Calculated properties

Compound & Space group & Case & Functional & Remark & Result & experiment \\
\hline
C$_4$H$_9$AsO$_4$S & Pc, #7 & - & LDA & doubtful: it includes the strain energy of another functional's geometry & ΔH$_f$ -0.56 eV/atom & - \\
Ta$_2$Ni$_2$Zn$_3$ & C2/m, #12 & - & MACE-MPA-0 (machine-learned potential) & - & V/N 14.3 Å3/atom & - \\
Co$_5$AlSi$_4$ & P4/mmm, #123 & - & PBEsol+DMFT & - & maximum dynamically screened moment of a d shell in the paramagnetic state 0.283 μB; largest instantaneous d-shell moment m$_{inst}$ 1.322 μB; mass enhancement m*/m 1.488 & - \\
YScTl$_2$Se$_4$ & P1, #1 & - & r²SCAN & - & directionally averaged hole effective mass (harmonic mean) 0.269 m_0; energy relative to the P2/m ordering -2.540 meV atom⁻¹ & - \\
C$_2$H$_7$NS & Cc, #9 & - & rVV10 & - & electron band mass 1.09 m_0 & - \\
HfZrPd$_6$ & P4/mmm, #123 & - & HSE03 & - & calculated VBM–CBM gap 0.00 eV & - \\
MoVPt$_2$Se$_8$ & P2, #3 & - & r2SCAN+rVV10 & doubtful & net magnetic moment μ 0.08 μB/atom & - \\
Au$_2$CuAlTe$_4$ & Aem2, #39 & - & HSE06 & - & calculated VBM–CBM gap 0.00 eV & - \\
In$_5$GaSe$_8$ & I-4, #82 & - & r²SCAN & - & V/N 26.9 Å3/atom & - \\
UO3 & Pm-3m & - & r²SCAN & - & V/N 17.7 Å3/atom & volume 18.06 Å³/atom (diffraction) \\
Fe$_6$Cu$_3$PdRu$_2$ & P4/mmm, #123 & on the lattice of Fe6Cu3PdNi2 & PBEsol & - & electronic density of states near the Fermi level (within about 0.4 eV) 0.968 states/eV per atom; spin polarisation of the electronic states near the Fermi level -25.20 %; maximum atom-resolved spin moment 2.707 μB & - \\
C18H15ClF3NO & P1 & - & SevenNet-l3i5+D3(BJ) (machine-learned potential) & - & V/N 10.0 Å3/atom & - \\
YRhH$_6$ & R-3m, #166 & -1% uniaxial strain along [0001] & HSE06 & - & avg. transverse strain ε$_T$ 0.211 % & - \\
Y$_2$Ag$_2$HfZrS$_8$ & C2/m, #12 & - & SCAN+rVV10 & - & V/N 23.1 Å3/atom & - \\
Ti$_2$NbMoS$_8$ & Pmm2, #25 & - & r2SCAN+rVV10 & - & ΔH$_f$ -1.28 eV/atom & - \\
RePd$_6$Au$_2$ & C2/m, #12 & +1% biaxial strain in the (010) plane, other dimensions held & PBEsol & - & electronic density of states near the Fermi level (within about 0.2 eV) 1.167 states/eV per atom; strain energy E$_s$ 4.242 meV atom⁻¹; average of the two in-plane principal stresses (tension taken as positive) 4.376 GPa & - \\